First-principles data

At the r²SCAN level, Ni$_{4}$FeLa in P$\bar{6}$m2 shows a density of states N(E) averaged over approximately E$_{F}$ ± 0.2 eV of 0.701 states/eV per atom, a spin polarisation of the electronic states near the Fermi level of -53.49 % and a largest local magnetic moment (spin contribution) of 2.909 μB. When Ni4FeLa (alloy, P6/mmm) is measured, the ordered moment is 2.11 μB (for Fe, 20 K, neutron powder diffraction).
According to PET-OMat-S+D3(BJ) (machine-learned potential), VTiO$_{3}$ in R3c (under biaxial strain of -1% in the (10$\bar{1}$0) plane) has a ΔE vs. the undeformed cell of 1.719 meV/atom and a mean in-plane stress (negative in compression) of -2.580 GPa.
At the GGA-PBE level, Zn$_{2}$CdS$_{3}$ in P3m1 shows an average electron effective mass of 0.16 mₑ.
At the GGA-PBEsol level, Sn$_{8}$CuAu in C222 (+2% strain applied along the [100] axis) shows an average volume per atom of 24.2 A^3/atom.
According to GGA-PBEsol, BaSrZr2O6 in P4/mmm (+0.8% uniaxial strain along [001]) has an average volume per atom of 14.4 A^3/atom.
According to GGA-PBEsol, h-BN in P63/mmc (+1.6% uniaxial strain along [11-20], other dimensions held) has a calculated minimum direct band gap of 3.416 eV. Experimentally, BN (hexagonal (h-BN), P63/mmc) has a smallest direct gap of 6.45 eV (film, doped, 300 K, photocurrent excitation spectroscopy).
According to rigid-ion Morse (force field), Sr2ZrTiO6 in Pmm2 (remark: doubtful) has an average volume per atom of 13.3 A^3/atom.
According to PBE+D3(BJ), Sn$_{3}$S$_{2}$Se$_{4}$ in C2/m (C2/m configuration, 44% heteroatomic pairs) has a calculated minimum direct band gap of 0.847 eV.
At the GGA-PBEsol level, Al$_{4}$PAs$_{3}$ in P$\bar{4}$3m shows a calculated band gap of 1.22 eV.
According to GGA-PBE, Zn$_{2}$TeSe in P$\bar{4}$m2 (under biaxial strain of +1% in the (100) plane) (remark: doubtful) has a mean electronic dielectric constant ε$_{∞}$ of 8.459.
According to LDA, TiAu2 in I4/mmm has a magnetic moment per atom of 0.00 Bohr magnetons per atom.
According to MACE-MPA-0 (machine-learned potential), CuCo in P$\bar{6}$m2 has an average volume per atom of 11.4 A^3/atom.